Calculations on YGaN2 (space group P3m1) with GGA-PBEsol yield a volume of 15 Å³/atom.
With GGA-PBE, we obtain for K4ZnP2 (space group R-3m) a volume of 35 Å³/atom. Measurements on K4ZnP2 (R-3m) find a volume of 34.53 Å³/atom (diffraction).
Calculations on BeZnS2 (space group P-4m2) with GGA-PBEsol yield a volume of 17 Å³/atom.
Calculations on ThCr2Si2-type YIr2Si2 with GGA-PBE yield a volume of 17 Å³/atom. Experimentally, YIr2Si2 (P4/nmm) has a volume of 16.12 Å³/atom (293 K, diffraction).